Calculated properties

Calculations on the (101) surface of Ti2Ni [I4/mmm] (14.2 Å film) with HSE06 yield a calculated VBM–CBM gap of 0.0 eV. Calculations on Ca6HfSe8 (calcium hafnium selenide) [Fm-3m] with HSE06 yield a cell volume per atom of 27 A^3/atom. With PBEsol, we obtain for Ga substituting for Al (site 3 of 3) in SrAl12 [C2/m] (1 in 24) an electronic density of states near the Fermi level (within about 0.4 eV) of 0.419 states/eV per atom. With sX-LDA, we obtain for the (11-20) surface plane of Cs3RbK2Sb2 (cesium rubidium potassium antimonide) [P3m1] (15.4 Å film) an ionization energy of 2.5 eV. Calculations on Cu3BiS4 [P-43m] with PBEsol yield an electronic density of states near the Fermi level (within about 0.4 eV) of 0.583 states/eV per atom. Calculations on a La substitutional on Ca (La_Ca) (8-fold site) in Ca4IrO6 (calcium iridium oxide) [R-3c] (1 in 16) with HSE06 yield a calculated maximum bandgap in the neighbourhood of the Fermi energy of 2.680 eV, a calculated energy separation between the highest filled and lowest empty states of 0.114 eV, a total spin moment ms of the cell of 3 μB and a largest local magnetic moment (spin contribution) of 0.561 μB. Calculations on AgCuIn2Te4 [I-42m] with r²SCAN yield a compression modulus of 45 GPa. Calculations on a neutral vacancy on the Zr sublattice (V_Zr) in HfZrPtTe6 (hafnium zirconium platinum telluride) [P3m1] (36-atom cell, from the pure elements) with rVV10 yield a defect formation enthalpy ΔHf of 3.9 eV. With PBEsol, we obtain for a (010)-cut slab of TaMoSi (tantalum molybdenum silicide) (about 12 Å thick ({100} on the underlying tetragonal axes), with Ti for the outermost Ta) a vacuum work function of 3.8 eV. Calculations on a (001)-cut slab of Ca-In-Ga compound Ca3InGa (about 8 Å thick ({110} on the underlying tetragonal axes), with Ba for the outermost Ca) with HSE06 yield a calculated VBM–CBM gap of 0.0 eV. With PBEsol, we obtain for the (100) surface of Ca4ZnO5 [I4] (11.0 Å film) an EA of 1.6 eV. With r²SCAN, we obtain for La2Y3LuO9 (lanthanum yttrium lutetium oxide) [P3m1] a lattice parameter a of 3.739 angstrom and a c-axis length of 17.79 angstrom. With PBEsol, we obtain for a Hf substitutional on Sc (Hf_Sc) in half-Heusler ScNiSb (12.5% Hf) a calculated maximum bandgap in the neighbourhood of the Fermi energy of 0.338 eV and a calculated energy separation between the highest filled and lowest empty states of 0.000 eV. In experiments on undoped ScNiSb (F-43m), the band gap is 0.38 eV (Arrhenius fit of resistivity). With N12, we obtain for Ta5Re6Si (tantalum rhenium silicide) [Cmmm] a cell volume per atom of 15 A^3/atom. Calculations on a 2D sheet of Ag2RuBr6 (silver ruthenium bromide) [R-3] (1 layer) with rVV10+SOC yield a largest local magnetic moment (spin contribution) of 1.112 μB. With HSE06, we obtain for a Sn substitutional on P (Sn_P) in trithallium phosphate [P63] (1 in 4) (remark: doubtful: it includes the strain energy of another functional's geometry) a ΔE_sub of 7.0 eV. Calculations on the (110) surface plane of Zr-Ag-Zn compound Zr4AgZn [P4/mmm] (9.2 Å film) with PBEsol yield a surface energy per unit area of 1.8 J m⁻². Calculations on FeRu5Sn6 [C2/m] with PBEsol yield a cell volume per atom of 19 A^3/atom. Calculations on tricalcium dinitride(10-11) [P-3m1] (17.8 Å film) with WC yield an EA of 1.5 eV. Calculations on a neutral vacancy on the O sublattice (V_O) (next to 4 Sc) in Sc2Ir2O7 (scandium iridium oxide) [Fd-3m] (44-atom cell) with r²SCAN yield an electronic density of states near the Fermi level (within about 0.4 eV) of 0.538 states/eV per atom. With PBEsol+DMFT, we obtain for CoSeBr [Pmmn] a max. long-lived d moment (PM state) of 0.174 μB and a largest instantaneous d-electron local moment of 1.360 μB. Calculations on a neutral vacancy on the As sublattice (V_As) in In2Al2P3As [Cmm2] (32-atom cell) with revTPSS yield a calculated maximum bandgap in the neighbourhood of the Fermi energy of 0.967 eV and a calculated energy separation between the highest filled and lowest empty states of 0.000 eV. Calculations on a neutral In vacancy in Ti2InGa [P4/mmm] (32-atom cell, from the pure elements) with r²SCAN+D3(BJ)-ATM yield a defect formation enthalpy ΔHf of 2.3 eV. With r²SCAN, we obtain for Ti2TaNbCo4Al4 [Cm] a formation energy from the elements of -0.3 eV/atom. With HISS, we obtain for a neutral vacancy on the Ga sublattice (V_Ga) (12-fold site) in Ba-Ni-Ga compound BaNi4Ga6 [P-6m2] (33-atom cell) an electronic density of states near the Fermi level (within about 0.4 eV) of 0.328 states/eV per atom. With PBEsol, we obtain for the (100) surface plane of MgZn3O4 (magnesium zinc oxide) [C2/m] (11.0 Å film) an ionization energy of 5.9 eV. With optB86b-vdW, we obtain for a neutral vacancy on the Sc sublattice (V_Sc) (8-fold site) in Sc-Pt-Ga compound Sc4Pt3Ga [R-3m] (32-atom cell) an electronic density of states near the Fermi level (within about 0.4 eV) of 0.670 states/eV per atom. With GAM, we obtain for a Fe substitutional on Ti (Fe_Ti) in C54 titanium disilicide [Fddd] (1 in 12) an electronic density of states near the Fermi level (within about 0.4 eV) of 0.345 states/eV per atom. Calculations on a neutral vacancy on the Al sublattice (V_Al) (site 5 of 6) in Ni-Ag-Cu-Al compound NiAgCu2Al6 [Cm] (30-atom cell) with HSE06 yield an electronic density of states near the Fermi level (within about 0.4 eV) of 0.183 states/eV per atom. With r²SCAN, we obtain for GaMoO4F(100) [P4/nmm] (10.2 Å film) an EA of 4.8 eV. Calculations on the (110) surface plane of Ca-Ni-Ga compound CaNiGa2 [Cmcm] (3.7 Å film) with PBEsol (remark: doubtful) yield an electronic density of states near the Fermi level (within about 0.2 eV) of 0.543 states/eV per atom. Calculations on a neutral vacancy on the N sublattice (V_N) (5-fold site) in Ca5TaN4F2 [Amm2] (36-atom cell) with r²SCAN (remark: doubtful: a missing or small moment may come from starting with too little spin, or none) yield an electronic density of states near the Fermi level (within about 0.4 eV) of 0.192 states/eV per atom.